DFT results

Task: estimate the DFT (PBEsol) result for Ni2GeSi in P21/m, monoclinic (-1.6% biaxial strain in the (100) plane) (remark: doubtful).
Answer: energy difference ΔE with respect to the unstrained lattice 3.944 meV per atom

Task: estimate the GFN1-xTB (tight binding) result for Ga7BP8 in Pm, monoclinic.
Answer: volume per atom 21.0 Å3/atom

Task: estimate the PBE+D3(BJ) result for SnW2TaSe3S5 in P3m1, trigonal (+0.8% biaxial strain in the (0001) plane).
Answer: strain along the (0001) plane normal -0.451 %

Task: estimate the DFT (PBE) result for TiRu2IrO8 in Pmmm.
Answer: magnetic moment per atom 0.01 μ_B/atom

Task: estimate the DFT (PBE) result for HfOHCl in Pmm2, orthorhombic.
Answer: electronic DOS in a window of about ±0.2 eV centered on the Fermi energy 0.579 states/eV per atom and average Fermi velocity 2.556 10⁵ m/s

Q: What does DFT (PBEsol) give for As2Sb2Se3Te3 in C2/m, monoclinic?
A: The ⟨d⟩ from the As site to its 6 NNs is 2.817 Å.

Q: What does DFT (PBEsol) give for ZnMgO2 in R3m, rhombohedral (+1.6% biaxial strain in the (0001) plane)?
A: The frequency of the lowest Γ-point optical mode (negative values denote imaginary frequencies) is 120.4 cm⁻¹ and the mean electronic dielectric constant ε_∞ is 3.926.

Q: What does B3LYP give for In3AlAs4 in P3m1?
A: The calculated smallest direct gap is 1.192 eV.

Q: What does rSCAN give for B2 AlRh in Pm-3m, cubic (remark: without LO-TO splitting)?
A: The highest-frequency Γ mode without LO–TO splitting is 277 cm⁻¹.

Task: estimate the SevenNet-0 (machine-learned potential) result for WK2Cl6 in Fm-3m, cubic.
Answer: volume per atom 28.3 Å3/atom

Task: estimate the DFT-LDA result for InAl4PN6 in P3m1.
Answer: ΔH_f -0.99 eV atom⁻¹

Task: estimate the WC result for MoO2 in Fm-3m, cubic.
Answer: magnetic moment per atom 0.67 μ_B/atom

Q: What does rVV10 give for GeSc2Te4 in R-3m?
A: The mass per unit volume is 5.302 g/cm³, the avg. NN distance r_NN is 2.933 Å, the cell parameter a is 4.209 Å, the c-axis lattice parameter is 41.21 Å and the ⟨d⟩ from the Sc site to its 6 NNs is 2.981 Å.

Q: What does DFT (PBE) give for hexagonal Ni2In in P63/mmc (remark: doubtful)?
A: The electronic DOS in a window of about ±0.2 eV centered on the Fermi energy is 0.671 states/eV per atom.

Q: What does PET-MAD-S 1.6 (machine-learned potential) give for AlGa3In2Sb6 in Cm, monoclinic?
A: The G_H is 25.79 GPa and the VRH-averaged elastic modulus E is 65.26 GPa.

Q: What does rev-vdW-DF2 give for AlB2N3 in C2/m, monoclinic (at 0.5 GPa)?
A: The volume per atom is 10.2 Å3/atom.

Task: estimate the DFT (PBE) result for a 2D form of InSb3Se2Te4 (on the lattice of BiSb3Se2Te4) (remark: doubtful).
Answer: electron affinity χ 4.50 eV

Task: estimate the Tersoff (force field) result for SiGe3 in P-6m2, hexagonal (+1% uniaxial strain along [1-100]).
Answer: volume per atom 22.1 Å3/atom

Task: estimate the r2SCAN meta-GGA result for Y2LiNaTe4 in Cm, monoclinic.
Answer: ⟨d⟩ from the Te site to its 6 NNs 3.119 Å

Q: What does DFT (PBEsol) give for TiPdSi2 in Pmc21 (+0.5% biaxial strain in the (100) plane)?
A: The cell parameter a is 3.705 Å, the unit-cell parameter b is 4.790 Å, the c-axis lattice parameter is 6.574 Å, the mass per unit volume is 5.991 g/cm³, the avg. NN distance r_NN is 2.450 Å and the shortest center-to-vertex distance in the Pd coordination polyhedron is 2.441 Å.

Task: estimate the DFT (PBE) result for NbP in P-6m2 (+1.5% biaxial strain in the (0001) plane).
Answer: electronic DOS in a window of about ±0.2 eV centered on the Fermi energy 0.311 states/eV per atom, average Fermi velocity 3.151 10⁵ m/s, energy difference ΔE with respect to the unstrained lattice 5.848 meV per atom and direction-averaged in-plane stress σ_ip (positive for tension) 3.795 GPa

Task: estimate the r2SCAN meta-GGA result for a sheet of VOBr.
Answer: ionization potential 5.56 eV

Q: What does PBEsol0 give for InScY6N8 in C2/m, monoclinic?
A: The calculated energy band gap is 2.00 eV.

Measurements on TaYO4 (C2/c) find a band gap of 5.0 eV (transmittance).
Q: What does GW (G0W0@PBE) give for TaYO4 in P-4m2, tetragonal?
A: The calculated smallest direct gap is 4.213 eV.